formula, space group, case, functional, remark, result, experiment
WSnO4, Pnna, "+2.4% biaxial strain in (010), no Poisson relaxation", HSE06@PBE, -, computed band gap 2.67 eV, "unstrained WSnO4 (α (orthorhombic), Pnna): band gap 1.7 eV (indirect, approximate)"
Li2NbBiO6, R3, -, r²SCAN, -, mean electron effective mass 0.68 electron masses, -
thortveitite-type In2Ge2O7, C2/m, "+1% uniaxial strain along [001], other dimensions held", HSE06@PBE, -, computed band gap 3.68 eV, unstrained In2Ge2O7 (C2/m): band gap 4.43 eV
AuAgCu2, P4/mmm, -, PET-OMAD-S (machine-learned potential), without LO-TO splitting, highest zone-center phonon frequency 207 cm⁻¹, -
ZrTiO4, I-4m2, +1% uniaxial deformation along [110], SevenNet-l3i5 (machine-learned potential), -, volume 13.3 Å³ per atom, -
Ge3CO8, C2, -, PBE, doubtful, hole mass (harmonic mean over directions) 3.008 m_e, -
A15 V3Pt, -, -, PBEsol, -, formation energy -0.45 eV per atom, -
Zn8Se2Te3S3, Pm, -, r²SCAN, doubtful: it includes the strain energy of another functional's geometry, formation energy -0.74 eV per atom, -
B1 AlN, -, -, r²SCAN, -, computed smallest direct gap 6.614 eV, "AlN (F-43m): smallest direct gap 5.93 eV (film, spectroscopic ellipsometry)"
romarchite (SnO), -, -3% (001) biaxial strain, PBE+D3(BJ), -, lattice constant a 3.723 Å; lattice constant c 4.817 Å; density 6.700 g/cm³; mean distance to the nearest neighbour 2.216 Å; shortest distance from O to its first shell of neighbours 2.216 Å; longest distance from O to its first shell of neighbours 2.216 Å, "unstrained SnO (tetragonal, P4/nmm): a = 3.802, c = 4.836 Å, density 6.446 g/cm³"
CsMoO3, Pm-3m, in the CsMoF3 lattice, PBEsol, -, net magnetic moment 0.00 μB per atom, -
RuIrO4, P2_1/c, -, MACE-MPA-0 (machine-learned potential), -, volume 10.1 Å³ per atom, -
Sb2STe2, R3m, +1% (0001) biaxial strain, HSE06@PBE, "doubtful: the k-points may have missed a band edge, or a crossing of bands", computed band gap 0.56 eV, -
Li8Se3O, Pm-3m, -, revPBE, -, mean electron effective mass 0.43 electron masses, -
WFe2Al, Fm-3m, in the NbFe2Al lattice, PBE, -, elastic constant C12 203.4 GPa; elastic constant C44 121.2 GPa; largest spin moment on one atom 0.566 μB; Poisson's ratio (Hill average) 0.383, -
TiMo7, C2/m, -1% uniaxial deformation along [001], r²SCAN, doubtful, energy relative to the unstrained cell 1.176 meV/atom, -